Simulation summary

PBE+U gives rocksalt CdO a B$_0$ of 132 GPa. Experiment gives it a bulk modulus of 147 GPa (powder, high-pressure X-ray diffraction).
PBEsol predicts that tetragonal WTiTe$_8$ (P422, tetragonal) ((001)-plane biaxial strain: +1.2%) has an a-axis lattice constant of 6.504 Å, a unit-cell parameter c of 6.735 Å, a crystallographic density D$_x$ of 7.300 g cm⁻³, an average nearest-neighbor distance ⟨d$_{NN}$⟩ of 2.820 Å, a minimum distance from W to its nearest neighbors of 2.816 Å and a longest W–X distance (X = first-shell neighbor) of 2.816 Å.
LDA gives monoclinic Ge$_3$C (Cm, monoclinic) (remark: doubtful: it includes the strain energy of another functional's geometry) a heat of formation of 0.5 eV per atom.
PBE gives RbK3F4 (#65) a calculated band gap of 5.8 eV.
PBE gives a sheet of Zr2Mo2Te3Se5 a density of states within about 0.2 eV of the Fermi energy of 0.752 states/eV per atom.
PET-MAD-S 1.6 (machine-learned potential) gives rhombohedral Ta$_2$VTi$_2$C$_5$ (R$\bar{3}$m, rhombohedral) a heat of formation of -0.8 eV per atom.
HSE06@PBE predicts that weberite-type TaY$_3$O$_7$ (C222$_1$, orthorhombic) (+2% uniaxial strain parallel to [010]) has a calculated band gap of 5.4 eV.
HSE06 gives beta-Ge$_3$N$_4$ (P6$_3$/m, hexagonal) a calculated band gap of 3.6 eV.